Computed values

tetragonal MgCdSi₂P₄ in I4̄, Ir incorporated on the Si sublattice / r2SCAN, against HSE06's band edges / defect's donor level, below the conduction-band bottom: 0.96 eV / defect's acceptor level, above the valence-band top: 1.62 eV / defect's deepest level, from the nearer band edge: 0.96 eV / peak of the defect's emission: 0.94 eV / defect's classical barrier to capture: 1.04 eV
orthorhombic Mg₂ZrO₄ (110) surface in Imma / r²SCAN (remark: may be polar) / surface energy: 1.90 J/m2
monoclinic Cd₂Sn₂BiP₃ in C2 / r2SCAN+rVV10 / shear modulus: 25 GPa / Young's modulus: 66 GPa
orthorhombic Rh₈Zn₅B₄ in Cmmm / r²SCAN / volume: 11.9 Å³/atom
Cd5TeSe4 in R3m, (11-20) surface / r2SCAN+rVV10 / ionization potential: 5.75 eV
tetragonal Y₇In₃O₂ in I4/mmm / r2SCAN+rVV10 / magnetic moment: 0.00 μB/atom
orthorhombic Ca₂Nd₂NiMnO₈ in Cmme / r²SCAN / shear modulus: 55 GPa / Young's modulus: 148 GPa
tetragonal BaIn₄ in I4/mmm / r2SCAN+rVV10 / elongation of the equilibrium shape: 1.09 / flatness of the equilibrium shape: 1 / mean surface energy of the equilibrium shape: 0.68 J/m² / formation energy of a 5 nm particle: -0.356 eV per atom / sphericity of the equilibrium shape: 0.94
rhombohedral Ag₃BiSe₃ (112̄0) surface in R3c / r2SCAN+rVV10 / surface energy: 0.44 J/m2
monoclinic Ag₁₆Sn₇WSe₁₆S₈ in Pm / r2SCAN+rVV10 / formation energy: -0.24 eV/atom
rhombohedral Ta₂V₃Mn (101̄4) surface in R3̄m, NSP calculation / r²SCAN / surface energy: 3.42 J/m2
1T-germanium ditelluride / r2SCAN+rVV10 / volume: 28.4 Å³/atom
cubic Mg₄TeS₃ in Pm3̄m / TDDFT on the F centre (PBE0, in an embedded cluster) / mean energy of the F centre's absorption band by TDDFT: 3.31 eV / photon energy of the lowest part of the F centre's band by TDDFT: 3.31 eV / splitting of the F centre's band by TDDFT: 0.00 eV
orthorhombic CsIn₂Br₃ in Cmcm / r2SCAN+rVV10 / density: 4.64 g/cm³ / energy above competing phases: 75 meV/atom / cohesive energy: 2.87 eV/atom
YNi2Ge3 in I4/mmm, compare: mixture / PBEsol against the same mixture relaxed again / energy in PBEsol above the mixture of its competing phases: -13 meV per atom
tetragonal Cr₃Al in P4/mmm / r²SCAN / formation energy: -0.09 eV/atom
orthorhombic ScMgGa₂ (001) surface in Amm2 / r²SCAN (remark: on the Sc side of (001), next to Sc) / barrier to splitting gaseous H2 in r2SCAN: 0.244 eV / barrier to splitting adsorbed H2 in r2SCAN: 0.44 eV / transition-state energy for splitting H2 in r2SCAN: 0.24 eV
SbPS4 in P-1, (001) surface / r2SCAN+rVV10 / surface energy: 0.12 J/m2
trigonal Bi₂In₂Se₅ in P3̄m1, neutral In vacancy, In-rich conditions / r2SCAN+rVV10 / formation energy: 2.22 eV
tetragonal Mo₅SiB₂ (molybdenum borosilicide) in I4/mcm / r²SCAN / volume: 12.6 Å³/atom [experiment: volume = 12.46 Å³/atom (diffraction)]
rhombohedral La₄Mg₃Al in R3̄m / r²SCAN / calculated band gap: 0.00 eV
tetragonal V₃O₇ (trivanadium heptoxide) in I4/mmm, (110) face / r²SCAN / work function: 5.50 eV
orthorhombic Pb₅Zr₂Ti₃O₁₅ (PZT 40/60) in Pmm2, neutral O vacancy / r²SCAN / change of the net moment by a vacancy: 0.00 μB
orthorhombic ZrTi₂S (130) surface in Cmcm / r²SCAN / work function: 3.79 eV